Calculated properties

Formula	Space group	Case	Theory	Remark	Result	lab value
ThCr2Si2-type BaPd2As2	-	-	vdW-DF2	-	energy of formation -0.69 eV per atom	-
K2AgVS4	Fddd	-	vdW-DF2	-	lattice constant a 6.041 Å; lattice constant b 13.195 Å; lattice constant c 22.366 Å	a = 5.807, b = 12.939, c = 22.296 Å (diffraction, on the paper's own axes)
6H-B phase of Ba3NiSb2O9	-	-	PBE+D3	-	energy of formation -2.05 eV per atom	-
cubic Mg2Ge	-	-	HSE06+D3	-	static permittivity 18.6	static permittivity = 21.7
Ca2MgSi2O7	P-421m	-	DFT-PBEsol	-	static permittivity 12.3	static permittivity = 8 (along c, 295 K, capacitance)
marokite (CaMn2O4)	-	-	DFT (LDA)	-	longitudinal speed of sound 6.87 km/s; transverse speed of sound 3.90 km/s; Debye temperature 593 K	-
chalcopyrite CdSiAs2	-	on the r2SCAN+rVV10 structure	DFT-r2SCAN	-	electronic permittivity 11.3	electronic permittivity = 11.6 (in the basal plane)
Dy4GaSbS9	Aea2	on the r2SCAN structure	HISS	4f levels left out	calculated band gap 3.54 eV	band gap = 2.58 eV (orthorhombic)
double perovskite La2MgTiO6	-	-	PBE+D3	-	lattice constant a 5.548 Å; lattice constant b 5.595 Å; lattice constant c 9.612 Å; cell angle β 125.17 degrees	a = 5.564 Å (powder XRD, on the paper's own axes)
Pd2Ga	Pnma	-	LAK	-	energy of formation -0.56 eV per atom	formation enthalpy = -0.6675 eV/atom (powder, direct synthesis calorimetry)
Tl2Hg3Se4	C2/c	-	DFT-r2SCAN	-	cohesive energy 2.09 eV per atom	-
Dy3Ga5O12	Ia-3d	-	revPBE	-	lattice constant a 12.495 Å	a = 12.32 Å (garnet)
BaIn2O4	P21/c	-	vdW-DF-cx	-	calculated least direct gap 1.36 eV	band gap = 2.8 eV (monoclinic, powder, diffuse reflectance)
YCrO4	I41/amd	-	optB86b-vdW	-	net moment 0.17 μB per atom	-
Na3Sn2ClF6	R-3c	-	r2SCAN0	-	lattice constant a 5.696 Å; lattice constant c 42.955 Å	a = 5.741, c = 43.503 Å (296 K, X-ray diffraction)
USi2	I41/amd	-	r2SCAN+D4	-	net moment 0.80 μB per atom	-
B1 NaI	-	-	DFT-HSE06	-	Debye temperature 160 K	Debye temperature = 164 K (cubic, single crystal)
CsTbCdSe3	Cmcm	-	revTPSS	-	energy of formation -1.43 eV per atom	-
ferroelectric LiNbO3	R3c	-	DFT-r2SCAN	-	cohesive energy 6.09 eV per atom	-
gamma-InSe	R3m	-	HSE06+D3	-	calculated band gap 1.13 eV	band gap = 1.26 eV (γ, single crystal, 300 K, direct)
hcp Tc	P63/mmc	-	PBE0	-	Debye temperature 478 K	Debye temperature = 411 K (A3)
stolzite (PbWO4)	-	-	r2SCAN+D3	D3 may have made this false	energy of formation -2.10 eV per atom	formation enthalpy = -1121 kJ/mol (298 K)
chalcopyrite ZnGeAs2	I-42d	-	r2SCAN0	-	elastic constant C33 119 GPa; elastic constant C44 61.4 GPa; elastic constant C66 59.7 GPa	-
cubic Na2MoO4	-	-	PBE+D3	-	static permittivity 6.2	static permittivity = 4.1 (α, ceramic, at 13.394 GHz, sintered at 660 °C)
B11 TiAg	-	-	DFT-PBE	-	volume 17.5 Å³ per atom	TiAg (P4/mmm): volume = 17.17 Å³/atom (diffraction)
CsInTe2	C2/c	-	rev-vdW-DF2	-	energy of formation -0.73 eV per atom	-
Zr3Al	Pm-3m	-	DFT (LDA)	-	energy of formation -0.32 eV per atom	-
ZnSeO3	Pbca	-	optB88-vdW	-	lattice constant a 6.258 Å; lattice constant b 12.112 Å; lattice constant c 7.163 Å	a = 6.225, b = 11.976, c = 7.188 Å (diffraction, on the paper's own axes)
fluorite CdF2	Fm-3m	-	PET-OMAD, harmonic, on a structure that the potential relaxed and DFT didn't	without LO-TO splitting	top optical phonon 301 cm⁻¹	highest zone-centre phonon = 315 cm⁻¹ (300 K, Raman scattering)
CsNbB2O6	Pmn21	-	BLYP	-	calculated band gap 3.55 eV	-
tetragonal CeC2	-	-	B3LYP	in its own antiferromagnetic order	net moment 0.00 μB per atom	-
CrOCl	Pmmn	-	vdW-DF3-opt2	-	elastic constant C33 33.3 GPa; elastic constant C44 14.0 GPa; elastic constant C66 44.0 GPa	-